First-principles data

Calculations on Mg2Fe3Al in #166 with r2SCAN+DMFT at 600 K with a fixed double counting yield a daylight transmittance of a metal's 10 nm film by DMFT of 25 %, a paramagnet's gap in DMFT's optics of 0.0 eV, a weight of the conductivity under 0.5 eV by DMFT, as a share of the bands' of 90 %, an absorption coefficient at 5000 nm by DMFT of 27.0 per μm, a reflectance at 5000 nm by DMFT of 83 % and a solar absorptance of a flat surface by DMFT of 39.1 %.

With r2SCAN+DMFT at 600 K with no U on the anions and a fixed double counting, we obtain for LiFeAs in #129 a daylight transmittance of a metal's 10 nm film by DMFT of 45 %, a paramagnet's gap in DMFT's optics of 0.0 eV, a weight of the conductivity under 0.5 eV by DMFT, as a share of the bands' of 85 %, an absorption coefficient at 5000 nm by DMFT of 15.0 per μm, a reflectance at 5000 nm by DMFT of 67 % and a solar absorptance of a flat surface by DMFT of 54.4 %.

With r2SCAN+DMFT at 600 K with a fixed double counting, we obtain for Fe3Co in #123 a daylight transmittance of a metal's 10 nm film by DMFT of 18 %, a paramagnet's gap in DMFT's optics of 0.0 eV, a weight of the conductivity under 0.5 eV by DMFT, as a share of the bands' of 61 %, an absorption coefficient at 5000 nm by DMFT of 38.9 per μm, a reflectance at 5000 nm by DMFT of 88 % and a solar absorptance of a flat surface by DMFT of 28.2 %.

With r2SCAN+DMFT at 600 K with a fixed double counting, we obtain for FeGa in #123 a daylight transmittance of a metal's 10 nm film by DMFT of 26 %, a paramagnet's gap in DMFT's optics of 0.0 eV, a weight of the conductivity under 0.5 eV by DMFT, as a share of the bands' of 44 %, an absorption coefficient at 5000 nm by DMFT of 26.1 per μm, a reflectance at 5000 nm by DMFT of 82 % and a solar absorptance of a flat surface by DMFT of 44.9 %.

With r2SCAN+DMFT at 600 K with a fixed double counting, we obtain for MnNi2 in #141 a daylight transmittance of a metal's 10 nm film by DMFT of 21 %, a paramagnet's gap in DMFT's optics of 0.0 eV, a weight of the conductivity under 0.5 eV by DMFT, as a share of the bands' of 60 %, an absorption coefficient at 5000 nm by DMFT of 30.4 per μm, a reflectance at 5000 nm by DMFT of 85 % and a solar absorptance of a flat surface by DMFT of 31.9 %.

Calculations on ScFe2B2 in #65 with r2SCAN+DMFT at 600 K with a fixed double counting yield a daylight transmittance of a metal's 10 nm film by DMFT of 26 %, a paramagnet's gap in DMFT's optics of 0.0 eV, a weight of the conductivity under 0.5 eV by DMFT, as a share of the bands' of 93 %, an absorption coefficient at 5000 nm by DMFT of 21.3 per μm, a reflectance at 5000 nm by DMFT of 80 % and a solar absorptance of a flat surface by DMFT of 48.3 %.

With r2SCAN+DMFT at 600 K with a fixed double counting, we obtain for TbFe4C in #191 (remark: 4f levels left out) a daylight transmittance of a metal's 10 nm film by DMFT of 22 %, a paramagnet's gap in DMFT's optics of 0.0 eV, a weight of the conductivity under 0.5 eV by DMFT, as a share of the bands' of 89 %, an absorption coefficient at 5000 nm by DMFT of 28.6 per μm, a reflectance at 5000 nm by DMFT of 84 % and a solar absorptance of a flat surface by DMFT of 37.6 %.

In experiments on ErMn6Sn6 (P6/mmm), the band gap is 0 eV (metallic, no gap). With r2SCAN+DMFT at 600 K with a fixed double counting, we obtain for ErMn6Sn6 in #191 (remark: 4f levels left out) a daylight transmittance of a metal's 10 nm film by DMFT of 20 %, a paramagnet's gap in DMFT's optics of 0.0 eV, a weight of the conductivity under 0.5 eV by DMFT, as a share of the bands' of 64 %, an absorption coefficient at 5000 nm by DMFT of 19.9 per μm, a reflectance at 5000 nm by DMFT of 78 % and a solar absorptance of a flat surface by DMFT of 44 %.

With r2SCAN+DMFT at 600 K with no U on the anions, we obtain for Ti4N5 in #87 a daylight transmittance of a metal's 10 nm film by DMFT of 43 %, a solar absorptance of a flat surface by DMFT of 63.1 %, a reflectance at 5000 nm by DMFT of 92 % and a paramagnet's gap in DMFT's optics of 0.0 eV.

With r2SCAN+DMFT at 600 K with a fixed double counting, we obtain for TbFeB in P4/nmm (remark: 4f levels left out) a daylight transmittance of a metal's 10 nm film by DMFT of 25 %, a paramagnet's gap in DMFT's optics of 0.0 eV, a weight of the conductivity under 0.5 eV by DMFT, as a share of the bands' of 84 %, an absorption coefficient at 5000 nm by DMFT of 33.9 per μm, a reflectance at 5000 nm by DMFT of 89 % and a solar absorptance of a flat surface by DMFT of 45.7 %.

Calculations on CoO2 in C2/m with PBEsol+DMFT at 600 K with no U on the anions (remark: as a metal, which may be false) yield a daylight transmittance of a metal's 10 nm film by DMFT of 38 %, a weight of the conductivity under 0.5 eV by DMFT, as a share of the bands' of 87 %, a solar absorptance of a metal's flat surface by DMFT of 60 %, an absorption coefficient at 633 nm by DMFT of 37.1 per μm, a reflectance at 633 nm by DMFT of 39 % and a gap of the paramagnet in DMFT's optics of 0.0 eV.

Calculations on Ti3V2Mn3 in Immm with r2SCAN+DMFT at 600 K with a fixed double counting yield a daylight transmittance of a metal's 10 nm film by DMFT of 12 %, a paramagnet's gap in DMFT's optics of 0.0 eV, a weight of the conductivity under 0.5 eV by DMFT, as a share of the bands' of 90 %, an absorption coefficient at 5000 nm by DMFT of 41.1 per μm, a reflectance at 5000 nm by DMFT of 91 % and a solar absorptance of a flat surface by DMFT of 38.1 %.

Calculations on Co2MnSn in Fm-3m with r2SCAN+DMFT at 600 K with a fixed double counting yield a daylight transmittance of a metal's 10 nm film by DMFT of 27 %, a paramagnet's gap in DMFT's optics of 0.0 eV, a weight of the conductivity under 0.5 eV by DMFT, as a share of the bands' of 46 %, an absorption coefficient at 5000 nm by DMFT of 20.5 per μm, a reflectance at 5000 nm by DMFT of 78 % and a solar absorptance of a flat surface by DMFT of 42.4 %.

Measurements on Fe3Al (Fm-3m) find a band gap of 0 eV (metallic, no gap). Calculations on D03 Fe3Al with r2SCAN+DMFT at 600 K with a fixed double counting yield a daylight transmittance of a metal's 10 nm film by DMFT of 24 %, a paramagnet's gap in DMFT's optics of 0.0 eV, a weight of the conductivity under 0.5 eV by DMFT, as a share of the bands' of 98 %, an absorption coefficient at 5000 nm by DMFT of 16.2 per μm, a reflectance at 5000 nm by DMFT of 74 % and a solar absorptance of a flat surface by DMFT of 36.4 %.

Calculations on Mn6AlGe in #123 with r2SCAN+DMFT at 600 K with a fixed double counting yield a daylight transmittance of a metal's 10 nm film by DMFT of 23 %, a paramagnet's gap in DMFT's optics of 0.0 eV, a weight of the conductivity under 0.5 eV by DMFT, as a share of the bands' of 47 %, an absorption coefficient at 5000 nm by DMFT of 22.6 per μm, a reflectance at 5000 nm by DMFT of 80 % and a solar absorptance of a flat surface by DMFT of 39.9 %.

With r2SCAN+DMFT at 600 K with a fixed double counting, we obtain for HfFe6Ge6 in #191 a daylight transmittance of a metal's 10 nm film by DMFT of 23 %, a paramagnet's gap in DMFT's optics of 0.0 eV, a weight of the conductivity under 0.5 eV by DMFT, as a share of the bands' of 73 %, an absorption coefficient at 5000 nm by DMFT of 28.0 per μm, a reflectance at 5000 nm by DMFT of 83 % and a solar absorptance of a flat surface by DMFT of 46.5 %.

Calculations on Co2ZrAl in #225 with r2SCAN+DMFT at 600 K with a fixed double counting yield a daylight transmittance of a metal's 10 nm film by DMFT of 22 %, a paramagnet's gap in DMFT's optics of 0.0 eV, a weight of the conductivity under 0.5 eV by DMFT, as a share of the bands' of 78 %, an absorption coefficient at 5000 nm by DMFT of 26.6 per μm, a reflectance at 5000 nm by DMFT of 86 % and a solar absorptance of a flat surface by DMFT of 47.7 %.

With r2SCAN+DMFT at 600 K with no U on the anions and a fixed double counting, we obtain for La2Mn2Si2N in #12 a daylight transmittance of a metal's 10 nm film by DMFT of 31 %, a paramagnet's gap in DMFT's optics of 0.0 eV, a weight of the conductivity under 0.5 eV by DMFT, as a share of the bands' of 97 %, an absorption coefficient at 5000 nm by DMFT of 19.0 per μm, a reflectance at 5000 nm by DMFT of 77 % and a solar absorptance of a flat surface by DMFT of 49.8 %.

With r2SCAN+DMFT at 600 K with a fixed double counting, we obtain for Ti2Co3Sn2 in R3m a daylight transmittance of a metal's 10 nm film by DMFT of 18 %, a paramagnet's gap in DMFT's optics of 0.0 eV, a weight of the conductivity under 0.5 eV by DMFT, as a share of the bands' of 85 %, an absorption coefficient at 5000 nm by DMFT of 8.6 per μm, a reflectance at 5000 nm by DMFT of 59 % and a solar absorptance of a flat surface by DMFT of 45.7 %.